beta-Li3PO4 (Pmn21), As substituting for P, 1 in 4 by WC => theoretical maximum gap around the Fermi energy 4.761 eV, theoretical energy separation between the highest filled and lowest empty states 4.761 eV [observed: undoped Li3PO4 (Pnma): optical gap 8.16 eV (single crystal, 293 K, optical absorption edge at K = 100 cm-1)]
AsGa$_{2}$In$_{2}$P$_{3}$ (R3m) by DFT (r2SCAN) => unit cell dimension a 4.045 Å, c lattice constant 39.91 Å
HfSTe, sheet by SCAN => work function Φ 5.01 eV
ilmenite NaSbO3 (R-3), (11-20) surface, 10.7 Å film by hybrid DFT (HSE06) => theoretical smallest valence-to-conduction band gap at the same k-point 3.817 eV [observed: bulk NaSbO3 (ilmenite, R-3): band gap 3.6 eV]
Au$_{5}$Mn$_{2}$ (C2/m), (100) surface, 13.5 Å film by DFT (PBEsol) => nearest-neighbor distance averaged over all atoms 2.748 Å, extent of the slab's atomic coordinates along the surface normal 12.62 Å, closest atom–atom distance 2.687 Å
rutile-type ruthenium(IV) oxide, point defect O$_{i}^{0}$, 24-atom cell by DFT (PBEsol) => maximum displacement of a host atom from its unrelaxed position 0.677 Å
Co$_{2}$CuNi (I4/mmm) by SevenNet-l3i5 (machine-learned potential) => volume per atom 11.1 Å³/atom
dihafnium sulfide (Hf$_{2}$S) (P6$_{3}$/mmc), (10$\bar{1}$0) surface, 11.7 Å film by PET-OMat-S (machine-learned potential) => surface energy γ 1.86 J/m2
Ba$_{2}$Hf$_{3}$O$_{12}$Sr$_{2}$Zr (P4mm) by MACE-MPA-0+D3(BJ) (machine-learned potential) (remark: doubtful: the cell and its end members may not have kept one structure) => mixing enthalpy with respect to P4/mmm BaSrHf$_{2}$O$_{6}$ and P4/mmm BaSrZr$_{2}$O$_{6}$ 0.892 meV/atom
cubic boron phosphide, (110) surface, 16.1 Å film by MACE-MPA-0 (machine-learned potential) => surface energy γ 1.70 J/m2
spinel cadmium thioaluminate, point defect Vac$_{Cd}^{0}$, 28-atom cell by rev-vdW-DF2 (remark: doubtful: the moment doesn't fit the electron count, so bands are partly filled on this k-mesh) => net μ$_{spin}$ per cell 1.231 μ_B, largest single-site spin moment (m$_{max}$) 0.140 μ_B
CoHf$_{6}$Ni$_{3}$Si$_{6}$ (Cm) by r2SCAN+rVV10 => volume per atom 14.9 Å³/atom